Simulation summary

We ran HSE06 on cubic GaSb and found that its calculated band gap is 0.76 eV. As measured, it has a band gap of 0.72 eV (zinc blende, 300 K, optical absorption).
We ran CHGNet 0.3.0 (machine-learned potential) on the (100) surface of Bi2Se2Te (space group Immm) (10.6 Å film) and found that its surface energy is 0.19 J m-2.
We ran SG4 on Al3 In1 O4 (space group #38) and found that its static dielectric constant ε0 is 9.6.
When H2 I1 Na3 (space group #71) is calculated with HSE06, the a-axis length is 4.313 angstrom, the lattice constant b is 4.713 angstrom, the lattice constant c is 12.10 angstrom, the density is 2.672 g/cm^3, the average nearest-neighbour interatomic distance is 2.478 angstrom and the shortest interatomic distance d_min is 2.315 angstrom.
We ran PBEsol on Al2 Ni1 Tb1 (space group #63) and found that its V/N is 17.2 Å^3/atom.
When Ag8 In2 Mg1(001) surface (space group #12) (12.6-Å-thick slab) is calculated with MS-PBEl (remark: doubtful: it includes the strain energy of another functional's geometry), the surface energy is 0.84 J m-2.
We ran r2SCAN+D3(BJ)-ATM on the (11-20) surface of Ba2MgSn6 (space group P-3m1) (6.9 Å film) and found that its work function φ is 3.87 eV.
When ZnInAsTe (space group R3m) is calculated with HSE06, the calculated smallest valence-to-conduction band gap at the same k-point is 0.906 eV.
We ran PBEsol on antimony replacing tellurium (Sb_Te) (site 1 of 5) in Ga7 Te10 (space group #155) (sublattice concentration 1/20) and found that its energy of substitution is 0.83 eV.
When selenium replacing sulfur (Se_S) (next to 3 Hf and 3 Zr) in C2 Hf1 S2 Zr3 (space group #156) (sublattice concentration 1/8) is calculated with r2SCAN, the energy of substitution is 0.80 eV.
We ran r2SCAN+rVV10 on C1 N4 Ti5 (space group #139) and found that its formation energy from the elements is -1.86 eV atom⁻¹.
When a neutral O interstitial in Hf4SnC2Bi (space group P-6m2) (32-atom cell, from the pure elements) is calculated with rev-vdW-DF2 (remark: doubtful: it includes the strain energy of another functional's geometry), the E_f is -2.73 eV.
When neutral antisite tin on the zinc sublattice (Sn_Zn) in Ca4 Sn2 Zn1 (space group #166) (calculated in a cell of 28 atoms) is calculated with r2SCAN, the mean radial shift ⟨Δr⟩ of the defect's first neighbours (negative if inward) is 0.039 angstrom and the largest displacement of a host atom is 0.044 angstrom.
When In6 Pt1 Sr2 (space group #164) is calculated with PET-OMat-S (machine-learned potential), the bulk modulus K is 44 GPa.
We ran LDA on the (100) surface of RuCoNi (space group I4mm) (10.2 Å film) and found that its work function φ is 4.64 eV.
When Hf1 Nb1 Ta1 (space group #156) is calculated with HSE06, the DOS within ~0.2 eV of EF is 1.044 states/eV per atom and the average Fermi velocity is 3.739 10⁵ m/s.
When the (100) surface of Pt4Si (space group P4/nmm) (7.9 Å film) is calculated with HSE06 (remark: doubtful), the DOS within ~0.2 eV of EF is 0.383 states/eV per atom.
We ran r2SCAN on Au2 Nb1 Ta1(010) surface (space group #35) (4.2-Å-thick slab) and found that its DOS within ~0.2 eV of EF is 0.616 states/eV per atom.
When Au substituting for Pt in Ru5Pt4 (space group I4/mmm) (1 in 12) is calculated with r2SCAN+rVV10 (remark: doubtful: it includes the strain energy of another functional's geometry), the energy of substitution is 1.02 eV.
When cadmium replacing gold (Cd_Au) in Au1 Ga2 Pd2 (space group #127) (sublattice concentration 1/6) is calculated with BEEF-vdW (remark: doubtful: it includes the strain energy of another functional's geometry), the energy of substitution is -0.11 eV.
We ran HISS on Ge2 N8 Si1 Zr3 (space group #44) and found that its calculated width of the largest electronic gap close to EF is 2.740 eV and its calculated highest occupied to lowest unoccupied eigenvalue gap is 2.740 eV.
When the (11-20) surface of Sc4PtAu2Zn (space group R-3m) (7.0 Å film) is calculated with HSE06, the work function φ is 3.65 eV.
When Ag3 Cu1 In1(100) surface (space group #62) (13.9-Å-thick slab) is calculated with HSE06 (remark: doubtful: it includes the strain energy of another functional's geometry), the surface energy is 1.03 J m-2.
We ran r2SCAN on In1 Rh1 Sr1 Zn1(11-20) surface (space group #160) (8.8-Å-thick slab) and found that its average nearest-neighbour interatomic distance is 2.710 angstrom, its slab thickness d between the centres of the outermost atoms is 6.621 angstrom and its shortest interatomic distance d_min is 2.466 angstrom.
When Al3 Sc5 (space group #123) is calculated with PET-OMAD-S (machine-learned potential), the formation energy from the elements is -0.33 eV atom⁻¹.
When lead replacing silicon (Pb_Si) (site 2 of 3) in breyite (CaSiO3) (space group #2) (sublattice concentration 1/6) is calculated with PBEsol (remark: doubtful: two programs disagree under PBEsol), the energy of substitution is 7.56 eV.
When GaAl4InP3Sb3 (space group Pm) is calculated with r2SCAN, the mean Al–neighbor distance (4 nearest neighbors) is 2.520 angstrom and the mean In–neighbor distance (4 nearest neighbors) is 2.625 angstrom.
When neutral antisite copper on the scandium sublattice (Cu_Sc) in Ca1 Cu2 Ge2 Sc1 (space group #164) (calculated in a cell of 24 atoms) is calculated with PBEsol, the DOS within ~0.4 eV of EF is 0.399 states/eV per atom.
We ran HSE06 on Ta11TiSn2Pb2 (space group C2) and found that its calculated band gap is 0.00 eV.
When Mg1 N2 V1(10-10) surface (space group #166) (6.7-Å-thick slab) is calculated with PBEsol+DMFT, the max. long-lived d moment (PM state) is 1.074 μB, the largest instantaneous d-shell magnetic moment is 1.972 μB and the quasiparticle mass enhancement 1/Z is 1.974.
We ran HISS on the (100) surface of Pt8PdAl2 (space group C2/m) (13.3 Å film) and found that its DOS within ~0.2 eV of EF is 0.400 states/eV per atom.
We ran OFR2 on Ag1 Pd3 Te1 (space group #11) (remark: doubtful: it includes the strain energy of another functional's geometry) and found that its formation energy from the elements is -0.18 eV atom⁻¹.